Simulation summary

hexagonal BP (P6_3/mmc, No. 194) | DFT-LDA | atomic volume: 15 A^3/atom; vs measured: BP (F-43m): volume = 11.77 Å³/atom (diffraction)
trigonal Ga5AlN6 (P31m, No. 157) | r²SCAN | atomic volume: 11 A^3/atom